First-principles data

trigonal Ti₂V₄O₉ [No. 165] / PBE+U / maximum local spin moment 2.520 Bohr magnetons
monoclinic YSc₂Al₃N₆ [No. 5] / rSCAN / calculated bandgap energy 1.30 eV
TaPbS2 [P63/mmc] / PET-OMAD-S (machine-learned potential) / mean atomic volume 21.3 Å³/atom
rhombohedral MgHgS₂ [No. 160], under biaxial strain of -3.6% in the (0001) plane, other dimensions fixed / DFT-PBEsol / calculated bandgap energy 0.80 eV
titanium nitride, uniaxial strain ∥ [001]: +2% / DFT (LDA) / lowest optical-branch frequency at the BZ center (negative for an imaginary mode) 490.3 cm^-1
InAlO3 [P63/mmc], on the lattice of InGaO3 / MACE-MPA-0 (machine-learned potential) / lowest optical-branch frequency at the BZ center (negative for an imaginary mode) 86.33 cm^-1
cubic AuAgCd₂ [No. 225], at the lattice parameters of AuAgZn₂ / LAK / calculated bandgap energy 0.00 eV
HfTi3Si3Ge [Pm], -0.8% biaxial strain in the (010) plane / DFT-PBEsol / electronic density of states near the Fermi level (within about 0.2 eV) 0.271 states/eV per atom / E_strain 1.991 meV/atom / average in-plane stress (tensile positive) -2.301 GPa
trigonal In₃PAs₂ [No. 156] / DFT-HSE06 / calculated bandgap energy 0.48 eV [lab value: In3PAs2 (alloy, F-43m): band gap = 0.7 eV (0 K, transmission edge and photoluminescence)]
trigonal CdHgSeTe [No. 156], (0001)-plane biaxial strain: -3% / TPSS / mean atomic volume 32.2 Å³/atom
B2 ruthenium aluminide [No. 221], under biaxial strain of +2% in the (111) plane, other dimensions fixed / CHGNet 0.3.0 (machine-learned potential) / E_strain 13.47 meV/atom / average in-plane stress (tensile positive) 7.744 GPa
trigonal GaAl₂B₃P₆ [No. 156] / DFT-PBEsol / calculated bandgap energy 0.24 eV
orthorhombic ZnSnS₂ [No. 25] / DFT-PBEsol / formation energy from the elements -0.41 eV/atom
orthorhombic gallium phosphate [No. 20], uniaxial strain ∥ [010]: -1.6% / DFT (LDA) / effective mass of electrons 0.55 m0
TaTi2CoSi4 [Pmmm] / DFT-PBEsol / electronic density of states near the Fermi level (within about 0.2 eV) 0.819 states/eV per atom
cubic PtAg₂ [No. 225] / DFT-r2SCAN / calculated density 11.39 g/cm³ / average nearest-neighbor distance 2.689 Å / lattice parameter along the a axis 6.211 Å / mean distance d_avg of the 4 nearest atoms from the Ag site 2.689 Å